Simulation summary

HSE run on Mo5Cu (#65), at the lattice parameters of TiMo5 finished: calculated bandgap = 0.0 eV
r2SCAN+D3(BJ) run on KAcSe2 (#166), -3% (0001) biaxial strain finished: calculated bandgap = 2.7 eV
GGA-PBEsol run on HfTa3C4 (#47) finished: calculated bandgap = 0.0 eV
LDA run on 1T-PtS2 (P-3m1), +0.75% shear strain between [1-100] and [0001] finished: calculated bandgap = 0.5 eV; vs measured: unstrained PtS2 (P-3m1): band gap = 0.95 eV
HSE run on PbN3Cl (#11) finished: calculated bandgap = 3.8 eV
r2SCAN0 run on Hf2ZrS6 (Cm) finished: calculated bandgap = 2.7 eV
DD-PBE0 run on AlInSc2N4 (#156) finished: calculated bandgap = 3.1 eV
DD-r2SCANH run on SnCd4S5 (#44) finished: calculated bandgap = 2.3 eV
HSE run on In3Al3NP5 (P3m1), +1.5% uniaxial strain along [1-100], other dimensions held finished: calculated bandgap = 0.3 eV
HSE run on SbCrO3 (#161) (remark: doubtful) finished: calculated bandgap = 4.0 eV
MS-PBEl run on PtPdCaGe2 (#119) finished: calculated bandgap = 0.0 eV
MS-PBEl run on PdNiCa (#74) finished: calculated bandgap = 0.0 eV
GGA-PBEsol run on Zn3BeTe4 (#215), -0.75% (111) biaxial strain finished: calculated bandgap = 1.8 eV
HISS run on chalcopyrite AgInSe2 (I-42d) finished: calculated bandgap = 1.4 eV; vs measured: band gap = 1.2 eV (polycrystal, 295 K, optical transmittance)
HSE run on rocksalt barium oxide (#225), under 0.5 GPa finished: calculated bandgap = 3.3 eV; vs measured: BaO (Fm-3m) at ambient pressure: band gap = 3.95 eV
r2SCAN+rVV10+SOC run on Ga3Zr5HfN3 (#8) finished: calculated bandgap = 0.0 eV
HSE run on Pb6S3SeTe2 (#12), +5.4% [010]/[100] shear strain finished: calculated bandgap = 0.7 eV
r²SCAN run on Ge3Si (#160) finished: calculated bandgap = 0.6 eV
vdW-DF-cx run on Ga4Sc3HfSb4 (#107), at the lattice parameters of HfTi3Ga4Sb4 finished: calculated bandgap = 0.0 eV
rVV10 run on Ge2Bi2S2Te3 (#160) finished: calculated bandgap = 0.4 eV
optB88-vdW run on Rh3La2Ge (#166), -3% (0001) biaxial strain finished: calculated bandgap = 0.0 eV
r²SCAN run on TiZrW2N4 (#156) finished: calculated bandgap = 0.0 eV
mBEEF run on aluminum monoxycarbide (#122) finished: calculated bandgap = 2.5 eV
HISS run on Be2RbF5 (#5), +2.25% [001]/[010] shear strain finished: calculated bandgap = 10.5 eV